Simulation summary

Within PBE+D3(BJ), a Cd4MgSe5(100) slab (space group #119) (4.3 Å thin film) is found to have an ionisation energy of 5.72 eV.

Within PBEsol+D3, an Al3PSb2(100) slab (space group #44) (10.5 Å thin film) is found to have an ionisation energy of 5.14 eV.

an Al2CS(11-20) slab (space group #160) (13.8 Å thin film) was studied in PBE, where its ionisation energy equals 4.73 eV.

a CuPt-type Ga2AsSb(11-20) slab (10.4 Å thin film) was studied in revPBE, where its ionisation energy equals 4.46 eV.

Within PBEsol, an AlSc2N3(001) slab (space group #139) (13.0 Å thin film) is found to have an ionisation energy of 3.10 eV.

Within r²SCAN+rVV10, a 2D slab of WSeTe (space group #186) (3 monolayers) (remark: doubtful) is found to have an ionisation energy of 3.48 eV.

The (010) surface plane of cotunnite (PbCl2) (4.5 Å thin film) was studied in PBEsol, where its ionisation energy equals 7.16 eV.

A 2D slab of 3R-GaSe (1 monolayer) was studied in PBE0@PBE, where its ionisation energy equals 6.63 eV. In the lab, GaSe (P-6m2) shows an ionisation energy of 5.4 eV (ultraviolet photoemission in ultrahigh vacuum).